Computed values

According to HSE06, Cd<sub>2</sub>SeTe [No. 122] (at 1 GPa) has a calculated band gap of 1.47 eV.
According to PET-OMAD-S (machine-learned potential), GaAlAsSb [No. 26] has a lowest optical phonon at the zone centre (negative if imaginary) of 47.52 cm⁻¹, a mean lattice thermal conductivity at 300 K of 22.30 W/(m K) and a mean lattice thermal conductivity at 300 K with a single isotope of each element of 22.61 W/(m K).
At the r2SCAN level, alpha-VIr (-0.5% uniaxial strain along [100]) shows a volume of 13.6 Å³/atom. Experiment gives unstrained VIr (Cmmm) a volume of 13.67 Å³/atom (diffraction).
At the PBEsol+D3(BJ)-ATM level, BaSrSn<sub>2</sub>N<sub>4</sub> [No. 82] shows a transverse speed of sound in a polycrystal of 2.095 km/s and an elastic Debye temperature of 273.6 K.
At the GFN1-xTB (tight binding) level, 3R-MoSe<sub>2</sub> (+0.5% uniaxial strain along [1-100]) (remark: without LO-TO splitting) shows a highest zone-center phonon of 289 cm-1. In the lab, MoSe2 (2H, P63/mmc) shows a highest zone-centre phonon of 353 cm⁻¹ (few layers, film, 2 layers, 300 K, confocal Raman).
At the SevenNet-0+D3(BJ) (machine-learned potential) level, ScSb<sub>2</sub>Se<sub>2</sub>S<sub>2</sub>Br [No. 12] (-2% uniaxial strain along [010]) shows a lowest optical phonon at the zone centre (negative if imaginary) of 37.66 cm⁻¹.
At the LDA level, TiTaMoRh [No. 216] (remark: doubtful) shows a density of states within about 0.2 eV of the Fermi level of 0.507 states/eV per atom.
At the r2SCAN level, Hg<sub>7</sub>Se<sub>6</sub>Te [No. 160] (at 0.5 GPa) (remark: without LO-TO splitting) shows a highest zone-center phonon of 177 cm-1.
At the N12 level, V3CuAg [Cmcm] shows a formation energy of 0.18 eV/atom.
According to PBEsol, Zr<sub>2</sub>SiSb<sub>3</sub> [No. 115] has a resistivity at 300 K of 25.6 μΩ cm.
At the PET-MAD-S 1.6 (machine-learned potential) level, Mg2ZrTiN4 [P2/m] shows a shear modulus (Hill average) of 145.6 GPa, a Young's modulus (Hill average) of 346.6 GPa, a Poisson's ratio (Hill average) of 0.191, a longitudinal speed of sound in a polycrystal of 8.973 km/s, a transverse speed of sound in a polycrystal of 5.548 km/s and an elastic Debye temperature of 826.8 K.
According to r2SCAN+D3(BJ), AlGaAs<sub>2</sub>O<sub>8</sub> [No. 119] (remark: doubtful: the cell and its end members may not have kept one structure) has an energy of mixing from GaAsO4 and AlAsO4 in the I41/amd structure of 2.401 meV/atom.
At the SevenNet-0 (machine-learned potential) level, RuAu<sub>3</sub> [No. 187] shows a shear modulus (Hill average) of 29.31 GPa, a Young's modulus (Hill average) of 80.85 GPa, an elastic constant C11 of 207.0 GPa, an elastic constant C12 of 124.2 GPa, an elastic constant C13 of 79.07 GPa and an elastic constant C33 of 110.3 GPa.
At the HSE06 level, CsNaS [P-6m2] shows an elastic constant C13 of 6.37 GPa, an elastic constant C33 of 34.50 GPa, an elastic constant C44 of 7.18 GPa, a Poisson's ratio (Hill average) of 0.282, a longitudinal speed of sound in a polycrystal of 3.210 km/s and a transverse speed of sound in a polycrystal of 1.770 km/s.
At the MS2 level, GaAl<sub>3</sub>As<sub>3</sub>Sb [No. 156] (+2.4% biaxial strain in the (0001) plane, other dimensions held) shows an energy relative to the unstrained cell of 14.13 meV/atom and a mean in-plane stress, positive in tension of 3.702 GPa.
According to MACE-MPA-0 (machine-learned potential), BeZnSe<sub>2</sub> [No. 160] (+1% uniaxial strain along [0001]) has an energy relative to the unstrained cell of 0.746 meV/atom and a uniaxial stress, positive in tension of 1.154 GPa.